Crystal, Symmetry, Case, measured, Theory, Calculated VBM–CBM gap [eV]
cesium sodium zinc sulfide CsNaZnS2, C2/c, "+3% uniaxial strain along [100], other dimensions held", -, DFT-HSE06, 3.45
lead tin selenide Pb7SnSe8, Fm-3m, +0.5% biaxial strain in the (001) plane, -, DFT-r2SCAN, 0.24
Ta2V, I4/mmm, -, -, DFT-r2SCAN, 0.00
Cd4GeTe5, R-3m, -, -, rMS-RPBEl, 0.00
Al2BiIn8P8Sb, Pm, +1% biaxial strain in the (010) plane, -, HSE12s, 0.40
Al4SiC4, P63mc, "+2% uniaxial strain along [0001], other dimensions held", "unstrained Al4SiC4 (hexagonal, P63mc): band gap 2.4 eV (single crystal, UV-Vis-NIR transmittance)", DFT-HSE06, 1.90
silicon, C2/m, +2.4% biaxial strain in the (010) plane, "unstrained Si (phase not stated): band gap 1.12 eV (298 K, indirect, bulk)", DFT-HSE06, 1.16
Ba2CdS3, P-3m1, -, -, DFT-r2SCAN, 2.49